compound & symmetry & system & functional & remark & result & experiment \\
\hline
In3P2As & P3m1 & -1.5% biaxial strain in the (0001) plane & r2SCAN meta-GGA & - & volume 26.1 Å³/atom & - \\
SnPbGe2Si16 & Pm & +4.5% biaxial strain in the (001) plane & DFT (PBE) & - & lattice constant a 7.138 Å; lattice constant b 4.183 Å; lattice constant c 16.17 Å; density 3.200 g/cm³; mean distance to the nearest neighbour 2.413 Å; shortest distance from Ge to its first shell of neighbours 2.434 Å & - \\
Na4SrTe2F2 & P4/mmm & - & PBE+D4 & - & volume 31.1 Å³/atom & - \\
Y3InC & Pm-3m & -1.2% biaxial strain in the (110) plane & PET-OMat-S (machine-learned potential) & - & volume 23.4 Å³/atom & - \\
Ga2AlAs2Sb & P3m1 & +1.5% uniaxial strain along [11-20], other dimensions held & r2SCAN meta-GGA & - & energy relative to the unstrained cell 2.163 meV/atom; uniaxial stress, positive in tension 1.835 GPa & - \\
tetragonal AgGaS2 & - & - & PET-MAD-S 1.6 (machine-learned potential) & - & elastic constant C44 25.35 GPa; Poisson's ratio (Hill average) 0.356; longitudinal speed of sound in a polycrystal 4.360 km/s; transverse speed of sound in a polycrystal 2.061 km/s; elastic Debye temperature 248.1 K & C44 24.1 GPa (chalcopyrite, Brillouin scattering), Poisson's ratio 0.37, Debye temperature 255 K (single crystal) \\
Ge2ScGa3S8 & C222 & - & SevenNet-0 (machine-learned potential) & without LO-TO splitting & top optical phonon 335 cm-1 & - \\
ordered Ge0.125Si0.875C & P3m1 & - & MACE-MPA-0 (machine-learned potential) & - & elastic constant C44 125.9 GPa & - \\
Ba2ZrPbO6 & P4/mmm & +3% uniaxial strain along [001], other dimensions held & PBE0@PBE & - & calculated band gap 2.09 eV & - \\
L12 Ni3Mn & - & - & DFT (PBE) & - & volume 11.3 Å³/atom & volume 11.60 Å³/atom (diffraction) \\
Y3TlZnP4 & P-43m & - & PET-OMAD-S (machine-learned potential) & - & shear modulus (Hill average) 8.60 GPa; Young's modulus (Hill average) 24.17 GPa; elastic constant C11 63.91 GPa; elastic constant C12 32.15 GPa; elastic constant C44 5.56 GPa & - \\
Cd2AsCl & - & 2D sheet & DFT-LDA & doubtful & work function 4.60 eV & - \\
ordered InGa0.5Al0.5O3 & Cm & - & HSE06@PBE & - & calculated band gap 3.00 eV & - \\
CuPt-ordered InP0.5As0.5 & - & - & PBE+D3(BJ) & doubtful: the gap is so narrow that the bands may be crossed or inverted & calculated smallest direct gap 0.071 eV & - \\
NaLaTiO4 & I4mm & - & DFT (PBEsol) & doubtful & hole mass (harmonic mean over directions) 1.066 m_e & - \\
L11 NiCu & R-3m & - & EAM (force field) & - & volume 11.4 Å³/atom & - \\
Ge2MoCrTe6 & - & 2D sheet, +2% biaxial strain in its plane & DFT (PBEsol) & - & electron affinity 4.80 eV & - \\
CsCl-type RbBr & Pm-3m & +1.5% uniaxial strain along [110] & SevenNet-l3i5+D3(BJ) (machine-learned potential) & - & lowest optical phonon at the zone centre (negative if imaginary) 67.95 cm⁻¹ & - \\
Ti4CN2 & I4/mmm & - & PET-MAD-S 1.6 (machine-learned potential) & - & bulk modulus 203 GPa & - \\
ordered Sn0.75Si0.75Ge0.5C & P3m1 & - & DFT (PBEsol) & - & calculated band gap 0.00 eV & - \\
HfSe2 & - & 2D sheet & HSE06 hybrid DFT & - & calculated smallest direct gap 2.294 eV & - \\
CdMnTi2O6 & R3 & - & r2SCAN meta-GGA & - & net moment 0.50 μB/atom & - \\
CsRbSCl6 & P4/nmm & - & DFT (PBEsol) & doubtful & hole mass (harmonic mean over directions) 2.502 m_e & - \\
TiVO4 & I-4m2 & +0.75% biaxial strain in the (001) plane & DFT-LDA & - & density of states within about 0.2 eV of the Fermi level 0.515 states/eV per atom; spin polarisation near the Fermi level 80.30 %; largest spin moment on one atom 0.741 μB; energy relative to the unstrained cell 1.180 meV/atom; mean in-plane stress, positive in tension 2.558 GPa & - \\